Computed values

Q: What does DFT-r2SCAN give for TiMnCrO6 [P312] (remark: not the ground state)?
A: The formation energy is -2.4 eV/atom.

Q: What does DFT-r2SCAN give for PbSi₃ [Pmmn, #59]?
A: The density is 4.975 g/cm³, the mean distance to the nearest neighbour is 2.413 Å, the lattice constant a is 4.069 Å, the lattice constant b is 8.174 Å, the lattice constant c is 5.849 Å and the mean distance from the Pb site to its 4 nearest neighbours is 2.652 Å.

Task: estimate the DFT-PBEsol result for V₂Ru [P3̄m1, #164].
Answer: density of states within about 0.2 eV of the Fermi level 0.751 states/eV per atom and mean Fermi velocity 4.295 10⁵ m/s

Task: estimate the SevenNet-0 (machine-learned potential) result for Sc4SnSiS2 [I-4m2] (remark: without LO-TO splitting).
Answer: highest zone-center phonon 293 cm-1

Q: What does MACE-MPA-0 (machine-learned potential) give for ordered CuTe₀.₅S₀.₅ [Cmc2₁, #36] (remark: without LO-TO splitting)?
A: The highest zone-center phonon is 281 cm-1.

Task: estimate the BEEF-vdW result for RhTi4Al5 [P4/mmm] (remark: without LO-TO splitting).
Answer: highest zone-center phonon 345 cm-1

Q: What does PET-OMat-S (machine-learned potential) give for ZrPdSi [P63mc]?
A: The lowest optical phonon at the zone centre (negative if imaginary) is 115.0 cm⁻¹.

Task: estimate the AM05 result for Mo (+2.4% uniaxial strain along [001]).
Answer: volume 15 Å³/atom
Measurements on unstrained Mo (Im-3m) find a volume of 15.59 Å³/atom (diffraction).

Q: What does DFT-r2SCAN give for Cu₂InAlS₂Se₂ [P1, #1] (at 6 GPa)?
A: The volume is 20 Å³/atom.

Task: estimate the M06-SX result for Ag2InAsS4 [Fmm2] (remark: doubtful: it includes the strain energy of another functional's geometry).
Answer: energy relative to the I-4 order -37.51 meV/atom

Task: estimate the BLYP result for Sr3VN3 [Cmcm].
Answer: electron effective mass 1.04 m_e

Q: What does DFT-PBEsol give for Ca₂CoNi₃ [C2/m, #12]?
A: The volume is 15 Å³/atom.

Task: estimate the DFT-r2SCAN result for Sr₃RuO₆ [C2/m, #12] (-1% uniaxial strain along [100]).
Answer: lattice constant a 9.909 Å, lattice constant b 5.878 Å, lattice constant c 5.990 Å, density 5.216 g/cm³, mean distance to the nearest neighbour 2.089 Å and shortest distance from Sr to its first shell of neighbours 2.402 Å

Task: estimate the MACE-MPA-0 (machine-learned potential) result for NdRh₂Cd [Pmma, #51] (remark: without LO-TO splitting).
Answer: highest zone-center phonon 187 cm-1

Task: estimate the DFT-HSE06 result for EuSrTi₂O₆ [I4̄2m, #121] (at 6 GPa).
Answer: magnetic moment 0.7 μB/atom

Task: estimate the DFT-r2SCAN result for Ta₄IrZn₃ [Pmmm, #47].
Answer: volume 16 Å³/atom